Computed values

## cubic CsPbCl3 [Pm-3m]
MACE-MPA-0 (machine-learned potential) results
polycrystalline shear modulus in the Voigt-Reuss-Hill approximation: 9.86 GPa
aggregate Young's modulus Y (VRH): 25.65 GPa
c11: 45.59 GPa
c12: 9.35 GPa
c44: 6.40 GPa
Voigt-Reuss-Hill Poisson ratio ν_VRH: 0.300
expt.: shear modulus 5.67 GPa (cubic perovskite, 323 K, Hill average of single-crystal constants, pulse ultrasonic elastic constants), C44 5.04 GPa (by ultrasound), Poisson's ratio 0.373 (cubic perovskite, single crystal, 323 K, isotropic Hill average from single-crystal elastic constants, ultrasonic pulse)

## CaLaPt2Si4 [Amm2]
r2SCAN results
bulk modulus B: 115 GPa